GaInTe₂ (#156), +1.2% biaxial strain in the (0001) plane
functional: r²SCAN+D3(BJ)
strain along the (0001) plane normal: -0.860 %

tetragonal yttrium orthoniobate, +1.5% uniaxial strain along [001], other dimensions held
functional: GGA-PBEsol
elastic strain energy: 1.753 meV/atom
uniaxial normal stress (compression negative): 3.027 GPa

InIrS (#31)
functional: MACE-MPA-0 (machine-learned potential)
remark: doubtful: it relaxed to a cell whose proportions differ from the given one's by over 8%
G_VRH: 31.81 GPa
Young's modulus (Voigt–Reuss–Hill average): 86.69 GPa
Poisson's ratio (Voigt–Reuss–Hill average): 0.363
longitudinal sound velocity vl (polycrystalline): 3.874 km s⁻¹
isotropic aggregate VS: 1.798 km s⁻¹
Debye temperature (elastic): 225.6 K

zinc-blende GaN (F-43m), -3% uniaxial strain along [111]
functional: GGA-PBEsol
calculated electronic band gap: 1.64 eV
experiment: unstrained GaN (cubic, F-43m): band gap = 3.3 eV

Ca₄Si₂Se₇S (#6)
functional: r²SCAN+D3(BJ)
remark: doubtful: it includes the strain energy of another functional's geometry
ΔE_mix vs. Ama2 Ca₂SiS₄ and Ama2 Ca₂SiSe₄: -7.647 meV/atom

TaBiSnBaO₆ (#8)
functional: r²SCAN
formation energy per atom: -2.32 eV atom⁻¹

Au5Sn (C2/m)
functional: r²SCAN
electronic density of states near the Fermi level (within about 0.4 eV): 0.312 states/eV per atom
max. Γ phonon freq. (computed cell): 124.3 1/cm

bismuth oxysulphide (#164), +2% biaxial strain in the (0001) plane, other dimensions held
functional: SOGGA11
calculated min. direct gap: 2.179 eV

LiRbSe (#129)
functional: DFT-LDA
formation energy per atom: -1.35 eV atom⁻¹

YCdRbBr₅Cl (#1), +2% uniaxial strain along [001]
functional: GGA-PBEsol
lowest optical-branch frequency at the BZ center (negative for an imaginary mode): 30.56 1/cm
mean clamped-ion dielectric constant: 3.084
static refractive index n(0) averaged over directions: 1.756

MoGeO₂ (#166), -3% uniaxial strain along [11-20], other dimensions held
functional: DFT-LDA
remark: doubtful
electronic density of states near the Fermi level (within about 0.2 eV): 0.326 states/eV per atom

TiCoAgCu (P4mm)
functional: DFT-LDA
remark: doubtful: it includes the strain energy of another functional's geometry
formation energy per atom: -0.04 eV atom⁻¹

TiY₂CaO₆ (#146)
functional: MACE-MPA-0 (machine-learned potential)
cell volume per atom: 13.6 Å3/atom

wurtzite magnesium telluride
functional: BLYP
remark: without LO-TO splitting
highest Γ-point phonon frequency: 244 1/cm

calcium metagermanate perovskite (#62), +0.5% uniaxial strain along [001]
functional: r²SCAN
cell volume per atom: 10.4 Å3/atom
experiment: unstrained CaGeO3 (Pnma): volume = 10.32 Å³/atom (diffraction)

HfCu₂P₂ (#164), at 4 GPa
functional: HSE
remark: without LO-TO splitting
highest Γ-point phonon frequency: 366 1/cm

SrZnCdF6 (P312)
functional: SOGGA
bulk elastic modulus: 67 GPa

Pt₂Hf₃SSe₉ (#156), -1% uniaxial strain along [1-100]
functional: rVV10
remark: doubtful: the gap is so narrow that the bands may be crossed or inverted
calculated electronic band gap: 0.13 eV

InB3P2Sb2 (P-4m2)
functional: WC
electronic density of states near the Fermi level (within about 0.2 eV): 0.052 states/eV per atom

aluminium tetraoxycarbide (#36), +2.25% uniaxial strain along [001], other dimensions held
functional: optB88-vdW
calculated electronic band gap: 3.75 eV

Y2CN2O2 (P-3m1), +2.25% shear strain between [11-20] and [1-100]
functional: HSE
calculated electronic band gap: 5.20 eV

RbPtO6I (P312)
functional: GW (G₀W₀@PBEsol)
calculated electronic band gap: 3.98 eV

Rb₃BAs₂ (#15)
functional: r²SCAN
length of lattice vector a: 9.790 Å
unit cell dimension b: 9.471 Å
c-axis lattice parameter: 9.680 Å
density: 3.310 g/cm3
average nearest-neighbor distance: 2.597 Å
lattice angle β of the conventional cell: 111.2 degrees
experiment: a = 9.772, b = 9.443, c = 9.649 Å (on the paper's own axes), density = 3.334 g/cm³ (monoclinic, single crystal, X-ray density)

Ti4CuHg3 (I4/mmm)
functional: r²SCAN
density: 10.14 g/cm3
average nearest-neighbor distance: 2.903 Å
length of lattice vector a: 5.889 Å
c-axis lattice parameter: 8.091 Å
mean Hg–neighbor distance (12 nearest neighbors): 2.917 Å
mean Cu–neighbor distance (12 nearest neighbors): 2.917 Å

Sn₂SiGe₅ (#8), +3% biaxial strain in the (001) plane
functional: GGA-PBEsol
elastic strain energy: 15.52 meV/atom
average in-plane stress (σxx + σyy)/2 (tensile > 0): 3.192 GPa

RhRu₂LuB₂ (#65)
functional: GGA-PBEsol
lowest optical-branch frequency at the BZ center (negative for an imaginary mode): 50.80 1/cm

Ta2Nb2CN3 (Amm2)
functional: r²SCAN
electronic density of states near the Fermi level (within about 0.2 eV): 0.405 states/eV per atom

AlAuBaGe₂ (#107)
functional: HSE
cell volume per atom: 22.6 Å3/atom

InPd₃ (#71)
functional: GGA-PBEsol
electronic density of states near the Fermi level (within about 0.4 eV): 0.576 states/eV per atom

ZnBiI (Cmcm)
functional: r²SCAN+D3(BJ)-ATM
cell volume per atom: 36.1 Å3/atom

TaPd (P4/nmm)
functional: PET-OMAD-S (machine-learned potential)
cell volume per atom: 16.1 Å3/atom

Zn₆S₂SeTe₃ (#156)
functional: r²SCAN
formation energy per atom: -0.69 eV atom⁻¹